Simulation summary

Compound  Space group  Case  Method  Remark  Result  measured
stishovite (SiO2)  -  at 16 GPa  LDA  -  volume 7.4 Å³/atom  SiO2 (P42/mnm) at ambient pressure: volume = 7.77 Å³/atom (300 K, diffraction)
Ti4Al2CN  P-3m1  -  PBEsol  -  resistivity at 300 K 29.9 μΩ cm  Ti2AlC0.5N0.5 (alloy, P63/mmc): resistivity = 36 μΩ cm (300 K)
VTaC2  R3m  -  r²SCAN  -  volume 12.6 Å³/atom  -
B1 BaS  -  (111) biaxial strain, ε_∥ = +1.5%, ε_⊥ = 0  PBE  -  calculated band gap 2.25 eV  unstrained BaS (rock salt, Fm-3m): band gap = 3.78 eV (indirect)
VTi2C2N  I4mm  -  PBEsol  -  bulk modulus 296 GPa  -
TiWC  R3m  -  r²SCAN+rVV10  -  volume 12.5 Å³/atom  -
CuAu-ordered AlGaAs2  P-4m2  +2.4% (110) biaxial strain  PBEsol  -  energy relative to the unstrained cell 8.495 meV/atom; mean in-plane stress, positive in tension 2.428 GPa  -
AlH3  R-3c  at 10 GPa  revPBE+D3(BJ)  -  hole mass (harmonic mean over directions) 0.736 m_e  -
zinc-blende BN  -  -1.5% (001) biaxial strain  SevenNet-0+D3(BJ) (machine-learned potential)  -  energy relative to the unstrained cell 5.058 meV/atom; mean in-plane stress, positive in tension -9.432 GPa  -
zinc-blende GaSb  F-43m  at 2 GPa  MS2  doubtful  electron effective mass 0.04 m_e  GaSb (F-43m) at ambient pressure: electron mass = 0.042 m_e (averaged)
Mg2BaP2  P-3m1  -  PET-MAD-S 1.6+D3(BJ) (machine-learned potential)  -  volume 24.7 Å³/atom  -
Ga2PN  P-4m2  -  LDA  -  volume 15.4 Å³/atom  -